| formula | symmetry | case | method | remark | result | measured |
|---|---|---|---|---|---|---|
| monoclinic Co$_{2}$Ni$_{5}$Al$_{7}$ | P2/m | - | MEAM (force field) | - | bulk modulus 158 GPa | - |
| tetragonal TiTaO$_{4}$ | P-4m2 | - | PBEsol | - | density 8.053 g/cc; ⟨d$_{NN}$⟩ 1.976 angstrom; lattice constant a 3.459 angstrom; length of lattice vector c 5.047 angstrom; average distance from the Ti site to its 4 nearest neighbors 1.987 angstrom | - |
| AlTaO4 | P-4m2 | - | r²SCAN | doubtful | average electron effective mass 0.86 m_e | - |
| PtMn2 | Immm | - | PBE | not the ground state; doubtful | mean density of states in a window of roughly ±0.2 eV centred on E$_{F}$ 0.922 states/eV per atom; spin polarisation of the electronic states near the Fermi level -45.43 % | - |
| Ir5Co3Al8 | Amm2 | -1% biaxial strain in the (100) plane | LDA | - | longest Co bond length in the first coordination shell 2.957 angstrom; out-of-plane strain ε$_{⊥}$ for the (100) orientation 0.992 % | - |
| HfGeO4 | Pmn21 | - | PET-MAD-S 1.6 (machine-learned potential) | - | volume 18 Å^3/atom | HfGeO4 (I41/a): volume 10.34 Å³/atom (diffraction) |
| 6R-PbI2 | R-3m | - | r²SCAN0 | - | computed lowest direct bandgap 3.834 eV | PbI2 (P-3m1): band gap 2.4 eV |
| tetragonal Ti$_{2}$HgN$_{2}$ | P4mm | under 10 GPa | MACE-MPA-0 (machine-learned potential) | - | volume 16 Å^3/atom | - |
| cubic Na3SbSe4 | I-43m | -2.4% biaxial strain in the (001) plane | PBEsol | - | volume 26 Å^3/atom | unstrained Na3SbSe4 (I-43m): volume 26.38 Å³/atom (diffraction) |
| trigonal Hg$_{2}$Mg$_{2}$S$_{3}$Se | P3m1 | - | PBEsol | doubtful: the gap is so narrow that the bands may be crossed or inverted | computed lowest direct bandgap 0.126 eV | - |
| rhombohedral Sr$_{2}$BN$_{2}$I | R-3m | - | GW (G0W0@PBE) | - | computed lowest direct bandgap 4.343 eV | - |
| TiW2Ta2 | Cm | -2.4% uniaxial strain along [001] | PET-OMat-S (machine-learned potential) | - | strain energy per atom 4.501 meV/atom; uniaxial stress σ (positive in tension) -3.669 GPa | - |
| cubic lead zirconium oxide | - | under 12 GPa | PBE | - | volume 14 Å^3/atom | PbZrO3 (Pbam) at ambient pressure: volume 14.25 Å³/atom (300 K, diffraction) |
| monoclinic iron sulfarsenide (FeAsS) | P2$_{1}$/c | - | PBEsol | - | shortest S nearest-neighbour distance 2.159 angstrom; longest S bond length in the first coordination shell 2.390 angstrom | - |
| IrNi3Si4 | Pm | - | PBE | - | lattice constant a 5.257 angstrom; unit-cell edge length b 3.364 angstrom; length of lattice vector c 5.829 angstrom; density 7.744 g/cc; ⟨d$_{NN}$⟩ 2.323 angstrom; ∠(a, c) of the conventional cell 90.02 degrees | - |
| rhombohedral ZrVSiN | R3m | - | PET-OMat-S (machine-learned potential) | - | ΔE$_{f}$ -0.8 eV per atom | - |
| tetragonal AlGaP$_{2}$ | P-4m2 | (001) plane strained biaxially by -1% | GFN1-xTB (tight binding) | - | strain energy per atom 1.441 meV/atom; direction-averaged in-plane stress σ$_{ip}$ (positive for tension) -1.056 GPa | - |
| titania-II | - | - | vdW-DF-cx | - | computed lowest direct bandgap 2.708 eV | TiO2 (anatase, I41/amd): smallest direct gap 3.5 eV |
| InGaAlAs3 | P1 | - | PBE+D3(BJ) | - | average electron effective mass 0.05 m_e | - |
| tetragonal Ca$_{4}$AsBiO | I4mm | - | LDA | - | ΔE$_{f}$ -1.8 eV per atom | - |
| cubic Si$_{3}$C$_{5}$ | P-43m | (001) plane strained biaxially by -0.75% | PBE | - | strain energy per atom 1.729 meV/atom; direction-averaged in-plane stress σ$_{ip}$ (positive for tension) -3.931 GPa | - |
| lead(II) telluride (PbTe) | - | 2D sheet, lattice parameters set to SnTe values | HSE06@PBE | - | computed lowest direct bandgap 1.403 eV | - |
| tetragonal TiWO$_{4}$ | I-4m2 | lattice parameters set to NbWO$_{4}$ values | r²SCAN | - | ⟨d$_{NN}$⟩ 1.993 angstrom; average distance from the Ti site to its 6 nearest neighbors 2.019 angstrom | - |
| rhombohedral scandium(III) oxide (Sc$_{2}$O$_{3}$) | R-3c | -2% [1-100] uniaxial strain | r²SCAN | - | strain energy per atom 3.538 meV/atom; uniaxial stress σ (positive in tension) -4.848 GPa | - |
| NiClI | - | 2D sheet, both in-plane lattice constants changed by +0.5% | HSE03 | - | computed band gap 1.9 eV | - |
| LiNbO2 | P63/mmc | +0.5% biaxial strain in the (0001) plane | MACE-MPA-0 (machine-learned potential) | - | volume 10 Å^3/atom | unstrained LiNbO2 (P63/mmc): volume 9.66 Å³/atom (diffraction) |
| AlB7P8 | Imm2 | at 0.5 GPa | PBE+D3(BJ) | - | longest Al bond length in the first coordination shell 2.067 angstrom; volumetric change -1.680 % | - |
| monoclinic Br$_{2}$Cl$_{3}$F$_{3}$ | Cm | -1.2% [010] uniaxial strain | LDA | doubtful: it relaxed to a cell whose proportions differ from the given one's by over 8% | average electron effective mass 0.92 m_e | - |
| hexagonal HfZr$_{5}$N$_{6}$ | P-6m2 | applied [0001]–[1-100] shear of +1.5% | PBEsol | - | ⟨d$_{NN}$⟩ 2.256 angstrom; shortest Zr nearest-neighbour distance 2.256 angstrom; longest Zr bond length in the first coordination shell 2.299 angstrom | - |
| CoAuCu | P3m1 | at 10 GPa | PW91 | - | mean density of states in a window of roughly ±0.2 eV centred on E$_{F}$ 0.856 states/eV per atom; max. atomic spin moment m$_{s}$ 1.726 μ_B | - |
| rhombohedral ScY$_{2}$InO$_{6}$ | R3 | - | MACE-MPA-0 (machine-learned potential) | - | volume 14 Å^3/atom | - |
| tetragonal strontium aluminum niobate (Sr$_{2}$AlNbO$_{6}$) | P4/mmm | - | PBE | doubtful | average electron effective mass 0.42 m_e | - |